formula & space group & system & method & remark & result & lab value \\
\hline
cubic Mn₄Ni₃Pd & Im3̄m, no. 229 & on the lattice of Mn4Zn3Pd & AM05 & - & magnetic moment 0.00 μB/atom & - \\
NiSi2 & Fm-3m & -1.2% uniaxial strain along [001] & RPBE & - & electronic density of states near the Fermi level (within about 0.2 eV) 0.306 states/eV per atom; ⟨v_F⟩ 6.836 10⁵ m/s; strain-induced change in total energy 0.470 meV/atom; uniaxial stress (tension positive) -0.835 GPa & - \\
FeCl3 & - & sheet & PBE & not the ground state & CBM depth below vacuum 6.78 eV & - \\
monoclinic Ga₃Al₃Sb₃Bi₂As & Cm, no. 8 & at 1.5 GPa & LDA & - & average volume per atom 27.1 A^3/atom & - \\
monoclinic In₅AlN₆ & Cm, no. 8 & - & MACE-MPA-0 (machine-learned potential) & - & average volume per atom 15.1 A^3/atom & - \\
rhombohedral Hf₂TiMoN₄ & R3m, no. 160 & +2.25% biaxial strain in the (11-20) plane & PBE & - & c lattice constant 31.12 Å; calculated density 10.43 g cm⁻³; average nearest-neighbor distance 2.198 Å; shortest bond length from Mo to its first coordination sphere 2.205 Å; longest Mo–neighbour distance in the first coordination sphere 2.283 Å; strain perpendicular to the (112̄0) plane -1.717 % & - \\
caesium silver antimony chloride double perovskite & - & +2% biaxial strain in the (110) plane & r2SCAN & - & average volume per atom 31.2 A^3/atom & unstrained Cs2AgSbCl6 (Fm-3m): volume 30.32 Å³/atom (213 K, diffraction) \\
monoclinic ordered InP₀.₂As₀.₈ & Cm, no. 8 & -4.5% biaxial strain in the (001) plane & r2SCAN & - & lattice parameter along the a axis 13.59 Å; unit cell dimension b 4.100 Å; c lattice constant 10.61 Å; calculated density 5.663 g cm⁻³; average nearest-neighbor distance 2.562 Å; shortest bond length from As to its first coordination sphere 2.583 Å & - \\
wurtzite ZnO & P63mc & -1.5% biaxial strain in the (0001) plane & WC & - & strain-induced change in total energy 3.950 meV/atom; mean biaxial stress (tension positive) -3.225 GPa & - \\
rhombohedral ordered Si₀.₅Sn₀.₅ & R3m, no. 160 & - & GFN1-xTB (tight binding) & - & average volume per atom 27.5 A^3/atom & - \\
tetragonal InNaS & P4/mmm, no. 123 & - & SevenNet-0 (machine-learned potential) & - & enthalpy of formation -0.51 eV atom⁻¹ & - \\
hexagonal tungsten(IV) sulfide & P6₃/mmc, no. 194 & +2.4% biaxial strain in the (0001) plane & PBE+D3(BJ) & - & average volume per atom 18.1 A^3/atom & unstrained WS2 (P63/mmc): volume 17.68 Å³/atom (diffraction) \\
rock-salt lutetium monosulfide & Fm3̄m, no. 225 & - & PBE+D3(BJ) & - & electronic density of states near the Fermi level (within about 0.2 eV) 0.409 states/eV per atom; ⟨v_F⟩ 9.455 10⁵ m/s & - \\
trigonal Pb₂HgS₂Te & P3m1, no. 156 & - & PET-OMAD-S (machine-learned potential) & - & softest optical mode frequency at q = 0 (negative if unstable) 26.10 cm⁻¹ & - \\
rock-salt magnesium selenide & Fm3̄m, no. 225 & +2.4% biaxial strain in the (111) plane, other dimensions held & PBEsol & - & calculated VBM–CBM gap 1.54 eV & unstrained MgSe (zincblende, F-43m): band gap 4.0 eV \\
orthorhombic ordered Ta₀.₅Nb₀.₅ & Cmmm, no. 65 & on the lattice of TaMo & SevenNet-l3i5 (machine-learned potential) & - & G_VRH 30.57 GPa; Young's modulus (Voigt–Reuss–Hill average) 87.89 GPa; ν_VRH 0.437; longitudinal sound speed in the polycrystalline material 4.529 km/s; isotropic aggregate V_S 1.512 km/s; Debye temperature derived from elastic moduli 199.2 K & unstrained Ta0.5Nb0.5 (alloy, Im-3m): Debye temperature 261 K \\
fcc platinum & - & at 5 GPa & rSCAN & - & average volume per atom 15.1 A^3/atom & Pt (Fm-3m) at ambient pressure: volume 15.09 Å³/atom (diffraction) \\
monoclinic Ga₇P₆As & Cm, no. 8 & - & PBEsol & - & calculated VBM–CBM gap 1.39 eV & - \\
cubic ordered Ta₀.₂₅Nb₀.₇₅ & Fm3̄m, no. 225 & - & PET-OMat-S (machine-learned potential) & without LO-TO splitting & highest-frequency Γ mode without LO–TO splitting 204 cm⁻¹ & - \\
LiC & Immm & +3% biaxial strain in the (010) plane, other dimensions held & PBEsol & - & low-frequency dielectric constant 6.6 & - \\
monoclinic Ta₂W₂S₅Se₃ & Pm, no. 6 & - & PBE+D3(BJ) & - & enthalpy of formation -0.90 eV atom⁻¹ & - \\
ZnSiSb2 & P3m1 & - & PET-OMAD-S (machine-learned potential) & - & G_VRH 19.41 GPa; Young's modulus (Voigt–Reuss–Hill average) 51.81 GPa; elastic modulus C11 78.11 GPa; elastic modulus C12 53.07 GPa; elastic modulus C13 26.63 GPa; elastic modulus C33 101.1 GPa & - \\
trigonal NbSeTe & P3m1, no. 156 & -3.6% biaxial strain in the (0001) plane & LDA & - & electronic density of states near the Fermi level (within about 0.4 eV) 0.825 states/eV per atom & - \\
monoclinic ordered Zr₀.₂₅Ti₀.₇₅O₂ & Cm, no. 8 & - & PBEsol & - & enthalpy of formation -3.23 eV atom⁻¹ & - \\